{"formula": "wurtzite zinc selenide", "xc": "DFT-PBEsol", "unit-cell edge length a [Å]": 3.974, "lattice constant c [Å]": 6.530, "crystal density [g/cm³]": 5.368, "⟨dNN⟩ [Å]": 2.438, "shortest Zn–X distance (X in the first shell) [Å]": 2.438, "longest Zn–X distance (X = first-shell neighbor) [Å]": 2.442, "measured": "a = 3.98, c = 6.53 Å (diffraction), density 5.26 g/cm³ (wurtzite, 300 K)"}
{"formula": "monoclinic zinc metasilicate (ZnSiO3)", "sg": "C2/m, no. 12", "case": "+2% uniaxial strain along [010]", "xc": "DFT-PBE", "unit-cell edge length a [Å]": 12.20, "b-axis lattice constant [Å]": 2.913, "lattice constant c [Å]": 5.829, "crystal density [g/cm³]": 4.718, "⟨dNN⟩ [Å]": 1.775, "shortest Zn–X distance (X in the first shell) [Å]": 1.926, "measured": "unstrained ZnSiO3 (amorphous): density 3.86 g/cm³ (glass)"}
{"formula": "rhombohedral tantalum niobium molybdenum carbide Ta2Nb2MoC5", "sg": "R-3m, no. 166", "case": "+2% biaxial strain in the (0001) plane", "xc": "DFT-PBE", "unit-cell edge length a [Å]": 3.215, "lattice constant c [Å]": 38.03, "crystal density [g/cm³]": 10.30, "⟨dNN⟩ [Å]": 2.242, "shortest Mo–X distance (X in the first shell) [Å]": 2.222, "longest Mo–X distance (X = first-shell neighbor) [Å]": 2.222}
{"formula": "C15 ScAl2", "sg": "Fd-3m", "xc": "DFT-PBE", "unit-cell edge length a [Å]": 7.587, "crystal density [g/cm³]": 3.009, "⟨dNN⟩ [Å]": 2.837, "measured": "a = 7.579 Å (MgCu2 type), density 3.017 g/cm³ (X-ray density)"}
{"formula": "Cu2NiSn", "sg": "Cmcm", "case": "-1% biaxial strain in the (001) plane", "xc": "DFT-PBE", "unit-cell edge length a [Å]": 5.315, "b-axis lattice constant [Å]": 9.523, "lattice constant c [Å]": 4.371, "crystal density [g/cm³]": 9.141, "⟨dNN⟩ [Å]": 2.582, "shortest Ni–X distance (X in the first shell) [Å]": 2.620}
{"formula": "cubic Si5C3", "sg": "P-43m, no. 215", "xc": "DFT-PBEsol", "unit-cell edge length a [Å]": 4.639, "crystal density [g/cm³]": 2.935, "⟨dNN⟩ [Å]": 1.986}
{"formula": "tetragonal intermetallic SrCa6Cd", "sg": "P4/mmm, no. 123", "case": "-0.8% biaxial strain in the (001) plane", "xc": "DFT-PBEsol", "unit-cell edge length a [Å]": 5.570, "lattice constant c [Å]": 9.636, "crystal density [g/cm³]": 2.446, "⟨dNN⟩ [Å]": 3.574, "shortest Cd–X distance (X in the first shell) [Å]": 3.455, "longest Cd–X distance (X = first-shell neighbor) [Å]": 3.455}
{"formula": "tetragonal W2Si3C5", "sg": "I-4m2, no. 119", "case": "-3% biaxial strain in the (001) plane", "xc": "DFT-r2SCAN", "unit-cell edge length a [Å]": 3.053, "lattice constant c [Å]": 23.70, "crystal density [g/cm³]": 7.700, "⟨dNN⟩ [Å]": 1.904, "shortest W–X distance (X in the first shell) [Å]": 1.977, "longest W–X distance (X = first-shell neighbor) [Å]": 2.068}
{"formula": "Sn2SSe3", "sg": "P3m1", "case": "at 3 GPa", "xc": "PBE+D3(BJ)", "unit-cell edge length a [Å]": 3.753, "lattice constant c [Å]": 11.28, "crystal density [g/cm³]": 6.112, "⟨dNN⟩ [Å]": 2.662, "shortest Sn–X distance (X in the first shell) [Å]": 2.603, "longest Sn–X distance (X = first-shell neighbor) [Å]": 2.697}
{"formula": "tetragonal sodium copper selenide NaCuSe", "sg": "P4/nmm, no. 129", "case": "+1% uniaxial strain along [110]", "xc": "DFT-PBEsol", "unit-cell edge length a [Å]": 4.038, "lattice constant c [Å]": 6.799, "crystal density [g/cm³]": 4.960, "⟨dNN⟩ [Å]": 2.657, "shortest Cu–X distance (X in the first shell) [Å]": 2.513, "longest Cu–X distance (X = first-shell neighbor) [Å]": 2.513, "measured": "unstrained NaCuSe (P4/nmm): a = 4.1, c = 6.82 Å (diffraction)"}
{"formula": "MnCuAlSn", "sg": "P4mm", "case": "+2.4% biaxial strain in the (001) plane", "xc": "DFT-PBEsol", "unit-cell edge length a [Å]": 3.169, "lattice constant c [Å]": 5.996, "crystal density [g/cm³]": 7.287, "⟨dNN⟩ [Å]": 2.638, "shortest Al–X distance (X in the first shell) [Å]": 2.588, "longest Al–X distance (X = first-shell neighbor) [Å]": 2.612}
{"formula": "orthorhombic tantalum niobium carbide Ta3NbC4", "sg": "Pmmm, no. 47", "xc": "DFT-r2SCAN", "unit-cell edge length a [Å]": 3.162, "b-axis lattice constant [Å]": 4.474, "lattice constant c [Å]": 6.322, "crystal density [g/cm³]": 12.70, "⟨dNN⟩ [Å]": 2.225}